Computed values

formula; space group; case; theory; remark; result; lab value
trigonal ordered CdSe₀.₇₅Te₀.₂₅; P3m1, no. 156; ε_[0001] = -3%, uniaxial; DFT (r2SCAN); -; strain averaged over the two transverse directions 0.968 %; -
orthorhombic MgCoO₂; Pmc2₁, no. 26; ε_biax = -2.25% in the (001) plane; DFT (PBEsol); -; "unit-cell parameter a 3.164 angstrom; b-axis length 5.427 angstrom; lattice parameter c 5.272 angstrom; ρ_calc 4.228 g cm⁻³; average nearest-neighbour interatomic distance 1.935 angstrom; minimum first-shell coordination distance d_min of O 1.931 angstrom"; -
rhombohedral ordered CdS₀.₆Se₀.₄; R3m, no. 160; +2% biaxial strain in (0001), no Poisson relaxation; DFT (r2SCAN); -; "energy difference ΔE with respect to the unstrained lattice 8.302 meV atom⁻¹; ⟨σ_∥⟩ (tension positive) 2.380 GPa"; -
zinc-blende BeSe; F-43m; -1.2% uniaxial strain along [111]; PET-MAD-S 1.6+D3(BJ) (machine-learned potential); -; volume 17 Å3/atom; -
TiN; -; -; DFT (r2SCAN); -; bulk modulus K 295 GPa; bulk modulus 318 GPa (rock-salt)
purple plague (Al2Au); Fm-3m; -; rSCAN; -; volume 18 Å3/atom; volume 18.00 Å³/atom (diffraction)
rhombohedral ZnGeN₂; R3m, no. 160; -; revPBE; -; enthalpy of formation 0.1 eV atom⁻¹; -
tetragonal FeCu₃; P4/mmm, no. 123; ε_biax = -1.2% in the (001) plane; EAM (force field); -; volume 12 Å3/atom; -
Hf4Al2CN; P-3m1; -; PET-OMat-S (machine-learned potential); -; volume 16 Å3/atom; -
Al5PAs2Sb2; Cm; +2.4% uniaxial strain along [001], other dimensions held; DFT (r2SCAN); -; calculated band-gap energy 1.3 eV; -
orthorhombic NbV₃O₈; Cmmm, no. 65; applied [001]–[010] shear of +3.38%; DFT (PBE); -; calculated band-gap energy 0.0 eV; -
monoclinic CuMnV₂Se₇; C2, no. 5; -; DFT (PBEsol); -; Se-site bond distance averaged over the first neighbor shell 2.458 angstrom; -
monoclinic Rb₂VCrF₈; P2/c, no. 13; -; PBE+U; -; enthalpy of formation -3.2 eV atom⁻¹; -
rhombohedral Sr₂NI; R3̄m, no. 166; at the lattice parameters of Ba₂NI; DFT (PBEsol); without LO-TO splitting; highest phonon wavenumber at q = 0 (without LO–TO splitting) 300 cm^-1; -
zinc-blende ZnS; F-43m; at 4 GPa; DFT (PBEsol); -; volume 19 Å3/atom; ZnS (F-43m) at ambient pressure: volume 20.51 Å³/atom (diffraction)
HfSeTe; -; sheet, +1.5% biaxial strain in its plane; MACE-MPA-0 (machine-learned potential); -; softest optical mode frequency at q = 0 (negative if unstable) 98.18 cm^-1; -